- orthorhombic Cr2InAs3 in P2_12_12: r2SCAN+rVV10 enthalpy of formation -0.30 eV/atom
- monoclinic niobium dioxide (NbO2) in P2_1/c: r2SCAN meta-GGA enthalpy of formation -2.74 eV/atom [experimental value: NbO2 (I41/a): formation enthalpy = -796 kJ/mol, or -2.75 eV/atom (298 K, thermochemical tables)]
- cubic BaLaTaVO6 in F-43m: r2SCAN meta-GGA enthalpy of formation -3.22 eV/atom
- orthorhombic TaRh3Ge in Pnma: r2SCAN meta-GGA enthalpy of formation -0.61 eV/atom
- tetragonal ScNbTcIn in I-4m2: r2SCAN meta-GGA enthalpy of formation 0.13 eV/atom
- monoclinic Zn2Au2O3 in P2/c: r2SCAN meta-GGA enthalpy of formation -0.94 eV/atom
- cubic Ca6GaGeN2 in Fm-3m: GGA-PBEsol enthalpy of formation -0.73 eV/atom
- Zn4SiN4 in P21/m: r2SCAN meta-GGA enthalpy of formation -0.42 eV/atom
- monoclinic Rh2RuTe6 in P2/m: r2SCAN+rVV10 enthalpy of formation -0.45 eV/atom
- tetragonal BaAg4O3 in I-4: r2SCAN meta-GGA enthalpy of formation -0.81 eV/atom
- orthorhombic strontium iodide (SrI2) in Pbca: r2SCAN meta-GGA enthalpy of formation -1.95 eV/atom [experimental value: formation enthalpy = -561.49 kJ/mol (single crystal, 298.15 K, solution calorimetry)]
- cubic Ba2CePtO6 in Fm-3m: HSE06 hybrid DFT enthalpy of formation -2.43 eV/atom